Simulation summary

half-Heusler HoPtBi by PBEsol -> magnetic moment per atom 1.2 μB/atom
GeSSe (space group P3m1) by rev-vdW-DF2 -> unit-cell parameter a 3.528 Å, cell length c 5.946 Å, ρ_calc 4.758 g/cm3, average nearest-neighbor distance 2.494 Å [measured: GeSSe (α): density 4 g/cm³]
InBr3 (indium tribromide), two-dimensional (2D) nanosheet by PET-OMAD-S (machine-learned potential) (remark: without LO-TO splitting) -> highest Γ-point phonon frequency 216 1/cm
Ce2Li3Ag (space group R-3m) by WC -> magnetic moment per atom 0.4 μB/atom
MnNi (space group Amm2) by optB88-vdW -> average volume per atom 11 Å³/atom [measured: MnNi (P4/mmm): volume 11.89 Å³/atom (diffraction)]
Ge (germanium) by Tersoff (force field) -> G_VRH 58.05 GPa, Young's modulus E in the Hill approximation 138.7 GPa, c11 138.5 GPa, c12 44.43 GPa, c44 66.83 GPa [measured: shear modulus 55 GPa (polycrystal, 298 K), Young's modulus 130 GPa, C11 124 GPa (diamond, 298 K, ultrasound), C12 48.2 GPa (single crystal), C44 68.3 GPa (single crystal, 300 K)]
Ni3In2PBr (space group R3m), +2% biaxial strain in the (0001) plane by WC -> near-Fermi-level density of states (DOS, window half-width ≈ 0.2 eV) 0.451 states/eV per atom
NaMgAs (space group P4/nmm) by PBE+SOC -> calculated minimum direct band gap 0.976 eV
LuTaO4 (lutetium orthotantalate) (space group I-4m2) by MACE-MPA-0+D3(BJ) (machine-learned potential) (remark: without LO-TO splitting) -> highest Γ-point phonon frequency 679 1/cm
InBN2 (space group P3m1) by HSE03 -> calculated minimum direct band gap 1.675 eV
Pb3Sn2ZnS6 (space group P4mm) by PET-MAD-S 1.6 (machine-learned potential) -> E_f -0.6 eV atom⁻¹
K4Mg2Ni6Au (space group R-3m) by PBE -> maximum atom-resolved spin moment 0.220 μ_B
NaFeNb2O6 (space group P4/mmm), at 10 GPa by PBE -> unit-cell parameter a 3.908 Å, cell length c 7.814 Å, ρ_calc 5.020 g/cm3, average nearest-neighbor distance 2.112 Å, minimum first-shell coordination distance d_min of Fe 2.726 Å, longest Fe–neighbour distance in the first coordination sphere 2.763 Å
KRbCd2O3 (space group R-3m), at 3 GPa by PBE -> unit-cell parameter a 6.573 Å, cell length c 13.47 Å, ρ_calc 3.929 g/cm3, average nearest-neighbor distance 2.375 Å, minimum first-shell coordination distance d_min of K 3.287 Å, longest K–neighbour distance in the first coordination sphere 3.287 Å
Ba2Ag2PSb (space group P-6m2), on the lattice of Ba2Ag2PAs by PBEsol -> average nearest-neighbor distance 2.844 Å, mean bond length between the Sb site and its 3 nearest neighbours 2.598 Å
ordered InP0.8As0.2 (space group I-4), at 6 GPa by PBE -> average volume per atom 25 Å³/atom
In2AlP2As (space group P3m1) by PBEsol -> m_h* (harmonic average over directions) 0.137 mₑ, G_VRH 33.24 GPa, Young's modulus E in the Hill approximation 85.74 GPa, c11 118.6 GPa, c12 45.37 GPa
ordered Na0.5Li0.5S (space group P3m1), +1.5% biaxial strain in the (0001) plane by PBEsol -> m_h* (harmonic average over directions) 1.251 mₑ, energy difference ΔE with respect to the unstrained lattice 1.810 meV atom⁻¹, mean biaxial stress (tension positive) 1.221 GPa
TaVN (space group P4/nmm) by PBE -> E_f -0.9 eV atom⁻¹
In3GaSe4 (space group P3m1), +0.5% biaxial strain in the (11-20) plane by PBE+D3(BJ) -> average volume per atom 28 Å³/atom
Ni (nickel) (space group I4/mmm) by SevenNet-l3i5 (machine-learned potential) -> largest normal-mode wavenumber at the simulation cell's Brillouin-zone center 287.7 1/cm
ordered HgSe0.8Te0.2 (space group I-4m2) by PET-OMAD-S (machine-learned potential) -> bulk elastic modulus 47 GPa
ottemannite ditin trisulfide, +3% biaxial strain in the (010) plane by HSEsol -> calculated band-gap energy 1.3 eV [measured: unstrained Sn2S3 (Pnma): band gap 1.1 eV (single crystal, 300 K, indirect, XPS and IPES)]
ordered Sn0.5Ge0.5Te (space group R-3m) by PBEsol -> average volume per atom 28 Å³/atom